First-principles data

We ran revPBE on GaAlP2 (P-4m2) and found that its average volume per atom is 21.4 A^3/atom.
When GaIn2As3 (P3m1) is calculated with r2SCAN meta-GGA, the average volume per atom is 26.5 A^3/atom.
We ran PBE+D3(BJ) on HfPtS2Se2 (P2/m) and found that its average volume per atom is 21.4 A^3/atom.
When Li2RhGa (F-43m) is calculated with MACE-MPA-0 (machine-learned potential), the average volume per atom is 13.6 A^3/atom. As measured, it has a volume of 13.72 Å³/atom (diffraction).
When ordered Ga0.75Al0.25N (P3m1) is calculated with PET-OMAD-S (machine-learned potential), the average volume per atom is 11.2 A^3/atom.
When TaNbO5 (I4mm) is calculated with optB88-vdW, the average volume per atom is 19.2 A^3/atom.
We ran PET-OMat-S (machine-learned potential) on 2H-SiC (P6_3mc) ((0001) in-plane biaxial strain of -0.75%) and found that its average volume per atom is 10.4 A^3/atom. Experiment gives unstrained SiC (P63mc) a volume of 10.34 Å³/atom (diffraction).
When MnP-type NiGe is calculated with DFT-LDA, the average volume per atom is 12.8 A^3/atom. Measurements on it find a volume of 13.40 Å³/atom (diffraction).
We ran r2SCAN meta-GGA on Ca3VO4 (Pm-3m) and found that its average volume per atom is 12.7 A^3/atom.
When TaMoSe4 (P-3m1) is calculated with PBE+D3(BJ), the average volume per atom is 20.5 A^3/atom.
We ran PBE+U on K3CoNi2F9 (C2/m) and found that its average volume per atom is 13.7 A^3/atom.
When ordered Sc0.5In0.5N (C2/m) ((001) in-plane biaxial strain of +0.75%) is calculated with MACE-MPA-0 (machine-learned potential), the average volume per atom is 12.3 A^3/atom.